Computed values

trigonal InAlN₂ in P3m1, #156, -4.5% uniaxial strain along [0001], other dimensions held; GGA-PBEsol; strain-induced change in total energy 28.22 meV atom⁻¹; σ (uniaxial, tension positive) -15.53 GPa
rhombohedral Li₇BiO₆ in R3, #146; GGA-PBE; crystal density 4.132 g/cm³; mean distance to the closest neighbouring atom 1.950 Å; cell parameter a 5.679 Å; cell parameter along the c axis 15.26 Å; Bi-site bond length averaged over the 6 nearest neighbours 2.149 Å
rhombohedral Mg₂TiGeO₆ in R3, #146; rigid-ion Morse (force field); bulk modulus B 176 GPa
SnGe7C4 in Cm; GGA-PBEsol; DOS near EF (about ±0.4 eV) 0.143 states/eV per atom
hexagonal Cr₄AlSnC₂ in P6̄m2, #187, +1.2% biaxial strain in the (0001) plane; GGA-PBEsol; relative change in the (0001) interplanar spacing -0.842 %
fluorite-type AuAl₂, +1.6% uniaxial strain along [001]; GGA-PBE; lowest zone-center optical phonon frequency (negative if imaginary) 216.3 cm-1
tetragonal Cr₂Tl in I4/mmm, #139, +1.5% biaxial strain in the (001) plane; r²SCAN; DOS near EF (about ±0.2 eV) 0.833 states/eV per atom; average vF 3.357 10⁵ m/s; strain-induced change in total energy 4.789 meV atom⁻¹; average in-plane stress (tensile positive) 3.365 GPa
orthorhombic FeTeSe in Pmn2₁, #31; GGA-PBEsol (remark: doubtful: the gap is so narrow that the bands may be inverted); electron band mass 1.23 mₑ
cubic Sr₂MgIrO₆ in Fm3̄m, #225; MACE-MPA-0 (machine-learned potential); atomic volume 12.7 Å3/atom
Mo4SSe7 in Pm, +1.5% biaxial strain in the (001) plane; GFN1-xTB (tight binding) (remark: doubtful: it relaxed to a cell whose proportions differ from the given one's by over 8%); atomic volume 20.5 Å3/atom
cubic Ge₂ZrTiO₆ in Fm3̄m, #225; GGA-PBE; E_f -1.99 eV atom⁻¹
tetragonal HfZrGe₂O₈ in I4̄m2, #119; GGA-PBE; electron band mass 0.51 mₑ
rhombohedral Ge₃BiGaTe₆ in R3m, #160; rev-vdW-DF2; E_f -0.13 eV atom⁻¹
orthorhombic RuIrO₄ in Cmmm, #65, -0.75% biaxial strain in the (100) plane; vdW-DF2; atomic volume 11.4 Å3/atom
tetragonal W₂Si₃C₅ in I4̄m2, #119, -3% biaxial strain in the (001) plane, other dimensions held; GGA-PBEsol; strain-induced change in total energy 36.04 meV atom⁻¹; average in-plane stress (tensile positive) -17.79 GPa
rock-salt LuS in Fm3̄m, #225, -1% biaxial strain in the (110) plane; PBE+D3(BJ); atomic volume 18.4 Å3/atom; vs expt.: unstrained LuS (Fm-3m): volume 19.21 Å³/atom (diffraction)